Simulation summary

crystal & symmetry & system & method & remark & result & measured \\
\hline
hexagonal La2O2S & P-3m1 & -1.2% biaxial strain in the (10-10) plane & DFT (PBEsol) & - & directional harmonic mean hole mass ⟨1/mh*⟩⁻¹ 1.540 m_e; total energy per atom referenced to zero strain 3.230 meV/atom; mean biaxial stress (tension positive) -2.161 GPa & - \\
TiIrCo2Si4 & Pm & - & SevenNet-l3i5 (machine-learned potential) & - & V/N 12.8 Å3/atom & - \\
Ni4AgCuSn2 & R3m & - & r2SCAN meta-GGA & - & density of electronic states g(E) within roughly 0.2 eV on either side of the Fermi level 0.513 states/eV per atom & - \\
TaNbSi2 & R-3m & - & DFT (PBE) & - & calculated band-gap energy 0.00 eV & - \\
K2SnGeCl6 & P4/mmm & at 2 GPa & PET-OMAD-S (machine-learned potential) & - & V/N 28.2 Å3/atom & - \\
ZrNbCN & R3m & - & PET-MAD-S 1.6 (machine-learned potential) & - & V/N 11.8 Å3/atom & - \\
Mg3FeSi2O8 & Pmc21 & +1.5% uniaxial strain along [010] & r2SCAN meta-GGA & - & conduction-band effective mass 2.78 m_e & - \\
ordered Sn0.5Si0.5O2 & F-43m & - & SevenNet-0 (machine-learned potential) & without LO-TO splitting & ω_max(Γ) 1045 cm-1 & - \\
Ca2TiSnO6 & P4/mmm & at 12 GPa & DFT (PBEsol) & - & V/N 11.5 Å3/atom & - \\
NiAs-type PtSb & P63/mmc & - & DFT (PBE) & - & crystallographic density Dx 12.29 g/cm^3; ⟨dNN⟩ 2.791 Å; length of lattice vector a 4.218 Å; cell parameter along the c axis 5.556 Å; mean bond length between the Sb site and its 6 nearest neighbours 2.804 Å & a = 4.126, c = 5.481 Å (NiAs type, 298 K) \\
In2AlP2As & P3m1 & - & PBE+D4 & - & V/N 24.8 Å3/atom & - \\
HfNb5N6 & P-6m2 & -1.2% axial strain in the [11-20] direction & optB86b-vdW & - & density of electronic states g(E) within roughly 0.4 eV on either side of the Fermi level 0.236 states/eV per atom & - \\
SnGeInSb3Te8 & Pm & - & DFT (PBE) & - & calculated band-gap energy 0.00 eV & - \\
GeTeO4 & Cmmm & - & MACE-MPA-0 (machine-learned potential) & - & Voigt–Reuss–Hill shear modulus 60.08 GPa; Hill Young's modulus EH 160.6 GPa; Poisson's ratio (Hill) 0.337; polycrystalline longitudinal sound velocity 6.392 km/s; transverse elastic wave velocity in the polycrystal 3.174 km/s; ΘD (elastic) 459.9 K & - \\
B3AlP3Sb & Amm2 & - & DFT (PBE) & - & V/N 15.2 Å3/atom & - \\
Sn2GePb & I212121 & - & PET-OMat-S (machine-learned potential) & - & Voigt–Reuss–Hill shear modulus 17.51 GPa; Hill Young's modulus EH 45.10 GPa & - \\
MnBi & P63/mmc & -1.5% biaxial strain in the (11-20) plane & DFT-LDA & - & net magnetization 1.47 μ_B/atom & MnBi (P63/mmc): net moment 2.05 μB/atom (at 5 K, by magnetometry, on a single crystal) \\
HfNbCSi & R3m & - & DFT-LDA & - & calculated band-gap energy 0.00 eV & - \\
Ga2AlP3 & P3m1 & +2% equibiaxial strain in (0001) & GW (G₀W₀@LDA) & - & calculated direct band gap 2.193 eV & - \\
Lu2TiCoO6 & Fm-3m & - & SevenNet-l3i5 (machine-learned potential) & without LO-TO splitting & ω_max(Γ) 766 cm-1 & - \\
ZrGe3O8 & Cmmm & - & DFT (PBEsol) & - & lowest optical phonon frequency at Γ (imaginary shown as negative) 49.34 cm-1; ε∞ (isotropic average) 4.751; long-wavelength index of refraction (isotropic average) 2.180 & - \\
ZnSiN2 & R3m & +0.8% equibiaxial strain in (0001) & DFT (PBE) & - & length of lattice vector a 3.114 Å; cell parameter along the c axis 15.61 Å; crystallographic density Dx 4.617 g/cm^3; ⟨dNN⟩ 1.799 Å; smallest first-neighbour distance of nitrogen 1.666 Å; longest N–neighbour distance in the first coordination sphere 2.129 Å & - \\
Cu2PbSnS5 & P3m1 & at 1 GPa & DFT-LDA & - & density of electronic states g(E) within roughly 0.2 eV on either side of the Fermi level 0.608 states/eV per atom & - \\
wurtzite HgTe & P63mc & - & r2SCAN meta-GGA & - & V/N 35.6 Å3/atom & HgTe (F-43m): volume 33.85 Å³/atom (diffraction) \\